{"compound": "VRhCoIr", "space_group": "Pmmm", "method": "r²SCAN", "calculated band gap [eV]": 0.00}
{"compound": "VOF2", "space_group": "Imm2, No. 44", "system": "moments alternating up-down-up-down", "method": "B3LYP", "magnetic moment [μB/atom]": 0.00}
{"compound": "SnGe", "space_group": "F-43m", "method": "GGA-PBEsol", "volume [Å³/atom]": 28.5}
{"compound": "Au5Ni4", "space_group": "C2/m, No. 12", "system": "treated as non-magnetic", "method": "BEEF-vdW", "remark": "doubtful: it includes the strain energy of another functional's geometry", "energy relative to the ferromagnetic start [meV per Ni atom]": 6.20}
{"compound": "ErScP2O8", "space_group": "I-4m2, No. 119", "method": "GGA-PBEsol", "lattice constant a [Å]": 6.747, "lattice constant c [Å]": 5.876, "density [g/cm³]": 4.992, "mean distance to the nearest neighbour [Å]": 1.661}
{"compound": "Ti3Zr3VBi2", "space_group": "P-62m, No. 189", "system": "at the lattice parameters of Hf3Zr3VBi2", "method": "HSE12", "density of states within about 0.2 eV of the Fermi level [states/eV per atom]": 0.756}
{"compound": "Ta12RhAuSb2", "space_group": "Pmm2", "method": "HSE", "volume [Å³/atom]": 17.8}
{"compound": "CuPd4Se", "space_group": "C2/m, No. 12", "method": "r²SCAN", "volume [Å³/atom]": 14.9}
{"compound": "CdNbPt2", "space_group": "P4/mmm, No. 123", "method": "TPSS", "volume [Å³/atom]": 16.8}
{"compound": "ZrCo2Sb2", "space_group": "P-3m1, No. 164", "method": "PET-OMAD-S (machine-learned potential)", "volume [Å³/atom]": 17.9}
{"compound": "NaLaIn2I6", "space_group": "R3", "system": "-4.5% uniaxial strain along [0001], other dimensions held", "method": "GGA-PBEsol", "hole mass (harmonic mean over directions) [m_e]": 1.347, "energy relative to the unstrained cell [meV/atom]": 4.385, "uniaxial stress, positive in tension [GPa]": -0.674}
{"compound": "Fe2PtAl3", "space_group": "P4/mmm", "system": "-1% uniaxial strain along [100]", "method": "r²SCAN", "remark": "doubtful: the k-mesh, or the interpolation on it, may be too coarse", "energy relative to the unstrained cell [meV/atom]": -0.472, "uniaxial stress, positive in tension [GPa]": -0.110}
{"compound": "K2LiScBr6", "space_group": "P4/mcc", "method": "GGA-PBEsol", "onset of strong absorption (10 per μm) [eV]": 2.895, "reflectance at 589 nm [%]": 14.04, "refractive index at 589 nm": 2.198, "extinction coefficient at 589 nm": 0.000, "refractive index at 193 nm": 2.203, "extinction coefficient at 193 nm": 0.764}
{"compound": "Mg2HfIn", "space_group": "P4/mmm, No. 123", "method": "SCAN+rVV10", "formation energy [eV/atom]": -0.17}
{"compound": "Fe5Co2Ni", "space_group": "I4/mmm, No. 139", "system": "under biaxial strain of -2% in the (001) plane", "method": "BEEF-vdW", "density of states within about 0.2 eV of the Fermi level [states/eV per atom]": 0.840, "spin polarisation near the Fermi level [%]": -66.14, "largest spin moment on one atom [μB]": 2.697}
{"compound": "TiNb9", "space_group": "P4/mmm, No. 123", "method": "MACE-MPA-0 (machine-learned potential)", "formation energy [eV/atom]": 0.01}
{"compound": "Lu2CuO4", "space_group": "I4/mmm", "method": "MACE-MPA-0 (machine-learned potential)", "elastic constant C44 [GPa]": 16.83, "Poisson's ratio (Hill average)": 0.346}
{"compound": "C3HClTe3", "space_group": "P2_1/c, No. 14", "system": "at p = 6 GPa", "method": "HSE06+D3(BJ)", "remark": "doubtful: the cell isn't fully relaxed", "calculated smallest direct gap [eV]": 1.255, "hole mass (harmonic mean over directions) [m_e]": 0.841}
{"compound": "Ti2V3Rh", "space_group": "R-3m", "method": "PBEsol+DMFT", "calculated band gap [eV]": 0.00}
{"compound": "BaCu4Se3", "space_group": "Cmcm, No. 63", "system": "under biaxial strain of +1.5% in the (100) plane", "method": "DFT-LDA", "density of states within about 0.4 eV of the Fermi level [states/eV per atom]": 0.083}
{"compound": "Co7Cu", "space_group": "Fm-3m", "method": "r²SCAN", "lattice constant a [Å]": 7.038, "density [g/cm³]": 9.071, "mean distance to the nearest neighbour [Å]": 2.488}
{"compound": "Ag2O", "space_group": "Imma, No. 74", "method": "GGA-PBEsol", "volume [Å³/atom]": 15.9, "experimental value": "Ag2O (Pn-3m): volume = 17.50 Å³/atom (diffraction)"}
{"compound": "GeO2", "space_group": "C2/m, No. 12", "system": "uniaxial strain ∥ [001]: -0.5%", "method": "r²SCAN", "volume [Å³/atom]": 21.5, "experimental value": "unstrained GeO2 (P42/mnm): volume = 9.21 Å³/atom (diffraction)"}
{"compound": "PbMnCdF6", "space_group": "P312, No. 149", "system": "at the lattice parameters of PbMnZnF6", "method": "rSCAN", "hole mass (harmonic mean over directions) [m_e]": 2.679, "largest spin moment on one atom [μB]": 4.581}
{"compound": "CuCrO4", "space_group": "Cmcm, No. 63", "system": "uniaxial strain ∥ [100]: +0.8%", "method": "r²SCAN", "remark": "doubtful: this method may have relaxed the cell to another structure than the given one", "lattice constant a [Å]": 5.553, "lattice constant b [Å]": 8.045, "lattice constant c [Å]": 6.248, "density [g/cm³]": 4.272, "experimental value": "CuCrO4 (CrVO4 structure type, orthorhombic, Cmcm): a = 5.439, b = 8.972, c = 5.89 Å (300 K, Cmcm setting, x-ray powder diffraction, on the paper's own axes)"}
{"compound": "stannite Cu2CdGeSe4", "space_group": "I-42m", "system": "-1.5% biaxial strain in the (100) plane", "method": "HSE", "calculated smallest direct gap [eV]": 0.932, "energy relative to the unstrained cell [meV/atom]": 2.185, "mean in-plane stress, positive in tension [GPa]": -0.991, "experimental value": "unstrained Cu2CdGeSe4 (I-42m): band gap = 1.29 eV (300 K)"}
{"compound": "PdPtCu4Zn6", "space_group": "I4/mmm, No. 139", "method": "GGA-PBEsol", "density of states within about 0.4 eV of the Fermi level [states/eV per atom]": 0.301}
{"compound": "ZrTi3O8", "space_group": "Pm, No. 6", "method": "SG4", "volume [Å³/atom]": 12.1}
{"compound": "GaB3NPAs2", "space_group": "Cm", "method": "MGGAC", "onset of strong absorption (10 per μm) [eV]": 3.348, "reflectance at 589 nm [%]": 26.65, "refractive index at 589 nm": 3.132, "extinction coefficient at 589 nm": 0.079, "refractive index at 193 nm": 3.070, "extinction coefficient at 193 nm": 2.705}
{"compound": "Hf2Ti2C3O", "space_group": "R-3m, No. 166", "system": "at p = 15 GPa", "method": "r²SCAN", "density of states within about 0.2 eV of the Fermi level [states/eV per atom]": 0.364, "shear modulus (Hill average) [GPa]": 189.1, "Young's modulus (Hill average) [GPa]": 467.2, "elastic constant C11 [GPa]": 559.4, "elastic constant C12 [GPa]": 165.7, "elastic constant C13 [GPa]": 176.9}
{"compound": "AlAgF6", "space_group": "R-3, No. 148", "system": "at the lattice parameters of RhAgF6", "method": "WC", "remark": "doubtful: a missing or small moment may come from starting with too little spin, or none", "density of states within about 0.2 eV of the Fermi level [states/eV per atom]": 1.300}
{"compound": "FeRh2Al", "space_group": "P4/mmm, No. 123", "method": "GGA-PBEsol", "lowest optical phonon at the zone centre (negative if imaginary) [cm⁻¹]": 146.9}